Simulation summary

Compound & Symmetry & Case & Functional & Remark & Result & experiment \\
\hline
ordered Cd$_{0.4}$Zn$_{0.6}$Te & Cm, monoclinic & neutral missing tellurium atom ($\mathrm{v_{Te}}$) (site 4 of 5), 30-atom host supercell & BEEF-vdW & - & calculated widest band gap in the vicinity of the Fermi level 1.246 eV; calculated E$_{gap}$ (HOMO-LUMO) 1.246 eV & Cd0.4Zn0.6Te (alloy, zinc blende, F-43m): optical gap = 1.7 eV (film, direct; thermally evaporated, annealed at 400 C in Ar, UV-VIS-NIR spectroscopy) \\
CuC$_{4}$N$_{2}$H$_{4}$Cl$_{2}$ & - & nanosheet & r²SCAN & - & calculated widest band gap in the vicinity of the Fermi level 1.268 eV; calculated E$_{gap}$ (HOMO-LUMO) 1.268 eV & - \\
Li$_{3}$As & P6$_{3}$/mmc, hexagonal & neutral lithium self-interstitial ($\mathrm{Li_{i}}$), 24-atom host supercell & GGA-PBEsol & doubtful & calculated widest band gap in the vicinity of the Fermi level 0.401 eV & - \\
PrBa$_{2}$SbO$_{6}$ & R-3, rhombohedral & neutral missing praseodymium atom ($\mathrm{v_{Pr}}$), 40-atom host supercell & HISS & doubtful & calculated widest band gap in the vicinity of the Fermi level 3.498 eV & - \\
Al$_{2}$In$_{2}$ScN$_{5}$ & Cm, monoclinic & - & RS-DDH & - & calculated widest band gap in the vicinity of the Fermi level 3.087 eV; calculated E$_{gap}$ (HOMO-LUMO) 3.087 eV & - \\
Hf2N2O & I4/mmm & - & revPBE0 & - & calculated widest band gap in the vicinity of the Fermi level 3.775 eV; calculated E$_{gap}$ (HOMO-LUMO) 3.775 eV & - \\
MnSb$_{4}$Se$_{7}$ & C2/m, monoclinic & neutral oxygen interstitial defect ($\mathrm{O_{i}}$), 36-atom host supercell & r²SCAN & not the ground state; doubtful: the moment doesn't fit the electron count, so bands are partly filled on this k-mesh & calculated widest band gap in the vicinity of the Fermi level 0.680 eV; calculated E$_{gap}$ (HOMO-LUMO) 0.000 eV & - \\
SnAuScS$_{2}$Se & Cmcm, orthorhombic & - & HSE & - & calculated widest band gap in the vicinity of the Fermi level 0.905 eV; calculated E$_{gap}$ (HOMO-LUMO) 0.905 eV & - \\
CoAg3C6N6 & P-31m & neutral N-on-C antisite, 32-atom cell & r²SCAN+rVV10 & - & calculated widest band gap in the vicinity of the Fermi level 1.342 eV; calculated E$_{gap}$ (HOMO-LUMO) 1.342 eV & - \\
Ga$_{7}$PAs$_{6}$ & Cm, monoclinic & neutral missing gallium atom ($\mathrm{v_{Ga}}$) (site 2 of 7), 28-atom host supercell & HSE & - & calculated widest band gap in the vicinity of the Fermi level 1.253 eV; calculated E$_{gap}$ (HOMO-LUMO) 0.000 eV & - \\
ilmenite-type ZnGeO$_{3}$ & R-3, rhombohedral & germanium-site niobium ($\mathrm{Nb_{Ge}}$), dopant: Nb, 25% & B3LYP & - & calculated widest band gap in the vicinity of the Fermi level 3.010 eV; calculated E$_{gap}$ (HOMO-LUMO) 0.694 eV; net spin magnetisation per cell 1 Bohr magnetons; largest on-site spin moment 0.547 Bohr magnetons & - \\
ferroelectric TaLiO$_{3}$ & R3c, rhombohedral & lithium-site ruthenium ($\mathrm{Ru_{Li}}$), 1 of 8 replaced & HSE & - & calculated widest band gap in the vicinity of the Fermi level 3.092 eV; calculated E$_{gap}$ (HOMO-LUMO) 0.000 eV & undoped TaLiO3 (R3c): band gap = 4.7 eV \\
NaTi2Cl6 & P-31m & neutral Na-on-Ti antisite, 27-atom cell & evGW@r²SCAN & - & calculated widest band gap in the vicinity of the Fermi level 3.862 eV & - \\
orthorhombic CaGe$_{2}$O$_{5}$ & - & - & revPBE0 & - & calculated widest band gap in the vicinity of the Fermi level 5.703 eV; calculated E$_{gap}$ (HOMO-LUMO) 5.703 eV & - \\
CuThKS$_{3}$ & Cmcm, orthorhombic & neutral missing thorium atom ($\mathrm{v_{Th}}$), 36-atom host supercell & HSE & - & calculated widest band gap in the vicinity of the Fermi level 1.739 eV; calculated E$_{gap}$ (HOMO-LUMO) 0.943 eV; net spin magnetisation per cell 4 Bohr magnetons; largest on-site spin moment 0.362 Bohr magnetons & undoped CuThKS3 (Cmcm): band gap = 2.95 eV (optical measurement) \\
chalcopyrite GaAgS$_{2}$ & - & silver-site germanium ($\mathrm{Ge_{Ag}}$), 1 of 8 replaced & LAK & - & calculated widest band gap in the vicinity of the Fermi level 1.397 eV; calculated E$_{gap}$ (HOMO-LUMO) 0.000 eV & undoped GaAgS2 (chalcopyrite, I-42d): band gap = 2.73 eV (300 K) \\
SnHgCu$_{2}$Se$_{4}$ & Pmn2$_{1}$, orthorhombic & - & CAM-B3LYP & - & calculated widest band gap in the vicinity of the Fermi level 2.619 eV; calculated E$_{gap}$ (HOMO-LUMO) 2.619 eV & SnHgCu2Se4 (tetragonal, I-42m): band gap = 0.17 eV \\
AgGaO2 & Pna21 & Pb substituting for Ga, 1 in 8 & HSE & - & calculated widest band gap in the vicinity of the Fermi level 1.421 eV; calculated E$_{gap}$ (HOMO-LUMO) 0.000 eV & undoped AgGaO2 (Pna21): band gap = 2.19 eV (powder) \\
GaFeRbF$_{6}$ & P312, trigonal & - & CAM-B3LYP & doubtful & calculated widest band gap in the vicinity of the Fermi level 6.851 eV & - \\
ordered InP$_{0.8}$Sb$_{0.2}$ & Cm, monoclinic & neutral missing indium atom ($\mathrm{v_{In}}$) (site 5 of 5), 30-atom host supercell & HSE & - & calculated widest band gap in the vicinity of the Fermi level 0.734 eV; calculated E$_{gap}$ (HOMO-LUMO) 0.000 eV & - \\
MnCaF$_{6}$ & R-3, rhombohedral & neutral manganese self-interstitial ($\mathrm{Mn_{i}}$), 32-atom host supercell & GGA-PBEsol & - & calculated widest band gap in the vicinity of the Fermi level 1.005 eV; calculated E$_{gap}$ (HOMO-LUMO) 0.000 eV & - \\
CdNa$_{2}$GeO$_{4}$ & I-4, tetragonal & neutral missing germanium atom ($\mathrm{v_{Ge}}$), 40-atom host supercell & DD-RSH-CAM & - & calculated widest band gap in the vicinity of the Fermi level 5.191 eV; calculated E$_{gap}$ (HOMO-LUMO) 5.191 eV; net spin magnetisation per cell 4 Bohr magnetons; largest on-site spin moment 0.987 Bohr magnetons & - \\
ordered Cd$_{0.75}$Hg$_{0.25}$Se & Pmc2$_{1}$, orthorhombic & - & r²SCAN & - & calculated widest band gap in the vicinity of the Fermi level 0.640 eV; calculated E$_{gap}$ (HOMO-LUMO) 0.640 eV & - \\
Ca$_{6}$GeO$_{8}$ & Fm-3m, cubic & neutral missing oxygen atom ($\mathrm{v_{O}}$) (5-fold site), 30-atom host supercell & DD-RSH-CAM & - & calculated widest band gap in the vicinity of the Fermi level 4.386 eV; calculated E$_{gap}$ (HOMO-LUMO) 4.386 eV & - \\